* Ca₂LaNbO₆ (space group R3, rhombohedral), under biaxial strain of -2% in the (0001) plane: r²SCAN+rVV10 calculated smallest direct gap 4.306 eV
* CaZn2PBr3 (space group Pm): r²SCAN (remark: doubtful) hole mass (harmonic mean over directions) 2.382 m_e
* ordered PtI₀.₅Br₁.₅ (space group P1, triclinic), under biaxial strain of -3% in the (001) plane: r²SCAN static permittivity 6.9
* Zn3HfTi2N6 (space group C2/m): WC (remark: doubtful: it includes the strain energy of another functional's geometry) energy of formation -0.87 eV/atom
* Sc₂Zn (space group Cmcm, orthorhombic): PET-OMat-S (machine-learned potential) volume 20.7 Å³/atom
* TiNbRu6 (space group P4/mmm): PET-MAD-S 1.6 (machine-learned potential) volume 14.3 Å³/atom
* MgCdZnO₃ (space group P3m1, trigonal), under biaxial strain of -0.5% in the (0001) plane: r²SCAN mean lattice thermal conductivity at 300 K 16.74 W/(m K), lattice thermal conductivity across the c axis at 300 K 21.16 W/(m K), lattice thermal conductivity along the c axis at 300 K 7.897 W/(m K), mean lattice thermal conductivity at 300 K with a single isotope of each element 17.87 W/(m K)
* La₂CuZnAl₆ (space group P4mm, tetragonal): r²SCAN (remark: doubtful) density of states within about 0.2 eV of the Fermi level 0.225 states/eV per atom
* Y₂Ir₃Cu (space group R3̄m, rhombohedral): GGA-PBEsol phonon-limited resistivity at 300 K 37.5 μΩ cm
* vanadium(IV) sulfide (VS₂) (space group P6₃mc, hexagonal): r²SCAN net moment 0.33 μB/atom
* AgBiTe2 (space group R-3m): GGA-PBEsol lattice constant a 4.350 Å, lattice constant c 20.59 Å, density 8.443 g/cm³, mean distance to the nearest neighbour 2.998 Å; vs experiment: AgBiTe2 (room-temperature phase, hexagonal): density = 8.3 g/cm³ (298 K, not thermodynamically stable, X-ray)
* Mg₂La₂Ag₂Si₃Ge (space group C2, monoclinic): r²SCAN density of states within about 0.2 eV of the Fermi level 0.402 states/eV per atom
* PtGaSi (space group P4/nmm): HSE06 density of states within about 0.2 eV of the Fermi level 0.303 states/eV per atom
* Sr₂BN₂I (space group R3̄m, rhombohedral): GGA-PBEsol mean electron mass 0.37 m_e
* VFeCoGa (space group F-43m), +0.8% biaxial strain in the (001) plane: r²SCAN (remark: doubtful) lowest optical phonon at the zone centre (negative if imaginary) 210.5 cm⁻¹
* In2Ga2AlN5 (space group R3m): LDA energy of formation -0.66 eV/atom
* Mg₄RhCu (space group I422, tetragonal): GGA-PBEsol lowest optical phonon at the zone centre (negative if imaginary) 105.8 cm⁻¹
* TiSiO4 (space group I-4m2): rigid-ion Morse (force field) elastic constant C44 112.7 GPa, Poisson's ratio (Hill average) 0.325, longitudinal speed of sound in a polycrystal 9.496 km/s, transverse speed of sound in a polycrystal 4.838 km/s, elastic Debye temperature 744.9 K
* CoNi₂Ga₃ (space group P4/mmm, tetragonal), under 6 GPa: r²SCAN lattice constant a 2.787 Å, lattice constant c 8.831 Å, density 9.330 g/cm³, mean distance to the nearest neighbour 2.455 Å, shortest distance from Co to its first shell of neighbours 2.449 Å, longest distance from Co to its first shell of neighbours 2.449 Å
* VCoSi (space group F4̄3m, cubic), +2.4% equibiaxial strain in (001), other strain components zero: HSE06 calculated band gap 1.32 eV
* SrZrN₂ (space group P4/nmm, tetragonal), lattice parameters set to SrTiN₂ values: HSE06 calculated band gap 2.08 eV
* SrMg₂AuAg (space group Fmm2, orthorhombic): r²SCAN volume 24.3 Å³/atom
* NbFe₂In (space group Fm3̄m, cubic), under biaxial strain of +2% in the (110) plane: revTPSS volume 14.3 Å³/atom
* WRu₃ (space group Pm3̄m, cubic): HISS+SOC density of states within about 0.2 eV of the Fermi level 0.683 states/eV per atom, mean Fermi velocity 5.895 10⁵ m/s
* Zr₄CuPdAs₆ (space group I4̄2m, tetragonal): HSE06 density of states within about 0.4 eV of the Fermi level 0.306 states/eV per atom
* chalcopyrite zinc germanium diphosphide, under biaxial strain of -1% in the (110) plane: GGA-PBEsol calculated band gap 1.03 eV; vs experiment: unstrained ZnGeP2 (I-42d): band gap = 2.2 eV
* MgB₂C₂ (space group Pnnm, orthorhombic): LDA volume 9.0 Å³/atom
* brownmillerite-type Sr₂In₂O₅, uniaxial [100] strain of -0.8%: r²SCAN calculated smallest direct gap 1.493 eV
* TaRh₂Zn (space group P4/mmm, tetragonal): GGA-PBEsol bulk modulus 216 GPa
* aluminium (Al) (space group R3̄m, rhombohedral): LDA volume 22.7 Å³/atom; vs experiment: Al (Fm-3m): volume = 16.60 Å³/atom (diffraction)
* dibismuth tetroxide (BiO₂) (space group C2/c, monoclinic): r²SCAN+D3(BJ)-ATM (remark: doubtful: it includes the strain energy of another functional's geometry) energy of formation -1.14 eV/atom
* Ba₂Rh₂Al (space group R3̄m, rhombohedral): GGA-PBEsol density of states within about 0.2 eV of the Fermi level 0.794 states/eV per atom, elastic constant C11 61.38 GPa, elastic constant C12 9.63 GPa, elastic constant C13 0.74 GPa, elastic constant C33 16.28 GPa, elastic constant C44 -3.12 GPa